rev-vdW-DF2 predicts that C15 Co₂Hf (space group Fd3̄m) has a magnetization M of 0.20 μB/atom.
r2SCAN predicts that SmK₃As₂S₈ (space group C2/c) (remark: 4f levels left out) has a theoretical bandgap of 2.08 eV. Experimentally, SmK3As2S8 (C2/c) has a band gap of 2.2 eV (UV/vis/NIR spectroscopy).
SCAN gives cubic cadmium difluoride a lattice parameter a of 5.382 Å. Experimentally, it has a = 5.39 Å (cF12).
HSE06+D3 gives Mn2SiO4 (space group Pnma) (remark: D3 may have made this false) a lattice parameter a of 10.464 Å, a lattice parameter b of 6.237 Å and a lattice constant c of 4.875 Å. Experimentally, Mn2SiO4 (Pnma) has a = 10.601 Å (polycrystal, X-ray diffraction, on the paper's own axes).
PBE0 predicts that euclase (BeAlSiO₅H) (remark: of the electrons alone, at long wavelengths) has a RI of 1.64 and a birefringence magnitude of 0.0195. When BeAlSiO5H (P21/c) is measured, the refractive index is 1.66 (euclase, at 589 nm, anisotropic crystal) and the size of the birefringence is 0.02 (euclase, at 589 nm, natural mineral).
HSE06+D3 predicts that orthorhombic yttrium monoaluminate has a cell volume per atom of 9.9 Å³/atom. In the lab, YAlO3 (P63/mmc) shows a volume of 12.34 Å³/atom (diffraction).
B3LYP predicts that alpha-strontium metatantalate has a cell volume per atom of 13.5 Å³/atom. In experiments on it, the volume is 13.12 Å³/atom (diffraction).
PBE gives L12 CrPt3 (space group Pm-3m) a cell volume per atom of 15.0 Å³/atom. In the lab, it shows a volume of 14.52 Å³/atom (diffraction).
HSE06 predicts that CoNb₂O₆ (cobalt(II) niobate) (space group Pbcn) has a theoretical bandgap of 3.82 eV.
LAK gives DyCuGe (space group P63mc) a formation energy from the elements of -0.68 eV per atom.
BLYP gives Cd₃As₂ (tricadmium diarsenide) (space group I4₁/acd) a cell volume per atom of 29.2 Å³/atom. In experiments on Cd3As2 (I41/acd), the volume is 25.36 Å³/atom (100 K, diffraction).
vdW-DF3-opt2 gives hübnerite (manganese tungsten oxide) a cell volume per atom of 11.3 Å³/atom. In the lab, MnWO4 (P2/c) shows a volume of 11.58 Å³/atom (diffraction).
HSE06+D3 predicts that NiSc (space group Pm3̄m) has a formation energy from the elements of -0.53 eV per atom. Measurements on NiSc (Pm-3m) find a formation enthalpy of -89.3 kJ/mol (give or take 0.024, by direct synthesis calorimetry).
AM05 gives Al₂Ca₃Si₃O₁₂ (space group Ia3̄d) an incompressibility of 158 GPa. In experiments on it, the bulk modulus is 168 GPa (grossular, powder, uncertainty 25 GPa, static compression XRD).
r2SCAN predicts that rhodochrosite (manganous carbonate) has a shear modulus of a randomly oriented polycrystal of 47.3 GPa, a polycrystalline Young's modulus E of 124 GPa, a ν (polycrystalline) of 0.311, an elastic stiffness constant C11 of 216 GPa, an elastic stiffness constant C12 of 91.4 GPa and an elastic stiffness constant C13 of 73.4 GPa. In experiments on it, the C11 is 224 GPa (Brillouin scattering), the C12 is 93 GPa (Brillouin scattering) and the C13 is 76 GPa (Brillouin scattering).
HSE06 predicts that inverse spinel diiron nickel tetraoxide (space group Imma) has a shear modulus of a randomly oriented polycrystal of 79.0 GPa, a polycrystalline Young's modulus E of 209 GPa and a ν (polycrystalline) of 0.326. As measured, NiFe2O4 (Fd-3m) has a Young's modulus of 180 GPa and a Poisson's ratio of 0.327 (polycrystal, 298 K). As measured, NiFe2O4 (trevorite, Fd-3m) has a shear modulus of 71.3 GPa (ultrasonic).